W-Ru-Pt compound WRu2Pt [Fm-3m, #225]
functional: PET-MAD-S 1.6 (machine-learned potential)
formation enthalpy: 0.17 eV atom⁻¹

antifluorite K2O [Fm-3m]
functional: PET-MAD-S 1.6+D3(BJ) (machine-learned potential)
volume: 20.9 Å3/atom
experiment: volume = 22.22 Å³/atom (diffraction)

TaAl3 [P4/mmm]
functional: EAM (force field)
remark: doubtful: it relaxed to a cell whose proportions differ from the given one's by over 8%
volume: 17.2 Å3/atom
experiment: TaAl3 (I4/mmm): volume = 15.75 Å³/atom (293 K, diffraction)

LiAlTe2 [I-42d]
functional: GGA-PBEsol
second-order elastic constant C33: 40.63 GPa
second-order elastic constant C44: 18.46 GPa
highest zone-center phonon frequency of the computed cell: 335.9 cm^-1
Poisson's ratio (Voigt–Reuss–Hill average): 0.319
speed of sound (longitudinal, polycrystalline): 3.374 km s⁻¹
polycrystalline shear wave velocity: 1.740 km s⁻¹